Simulation summary

Crystal & Symmetry & System & Theory & Volume [Å³/atom] & experiment \\
\hline
tetragonal KAgH2F4 & I422 & - & vdW-DF2 & 13.1 & - \\
CaGeF6 & R-3m & - & vdW-DF2 & 12.3 & - \\
η-AuSn4 & Ccce & +1.5% uniaxial strain along [100] & HSE06 & 25.5 & unstrained AuSn4 (Aea2): volume 24.84 Å³/atom (diffraction) \\
BaPtInSn2 & Imm2 & -1.6% biaxial strain in the (001) plane & PBEsol & 25.9 & - \\
SrCa5Te6 & C2/m & - & PET-OMat-S (machine-learned potential) & 33.6 & - \\
Cs2PdF6 & P-3m1 & at 20 GPa & r2SCAN+D3(BJ)-ATM & 13.5 & Cs2PdF6 (Fm-3m) at ambient pressure: volume 20.25 Å³/atom (diffraction) \\
orthorhombic IrPtAl2 & Cmme & - & PBEsol & 14.2 & - \\
orthorhombic Ca2BiInS5 & Cmc21 & - & r2SCAN+rVV10 & 23.2 & - \\
tetragonal InGaBi2 & P-4m2 & - & BLYP & 39.7 & - \\
InAl2P2As & P3m1 & - & PBEsol & 22.8 & - \\
orthorhombic In3BAs4 & Pmm2 & - & HSE06 & 24.1 & - \\
orthorhombic GaAl2As3 & C222 & - & WC & 23.0 & - \\
Fe4Al3Si & P4/mmm & - & PET-OMat-S (machine-learned potential) & 11.5 & - \\
tetragonal RuCu3Al4 & P4/mmm & - & HISS & 13.2 & - \\
SnGe3O4 & P1 & - & r2SCAN+rVV10 & 16.4 & - \\
monoclinic SnZrSi2O7 & C2 & - & HSE06 & 12.8 & - \\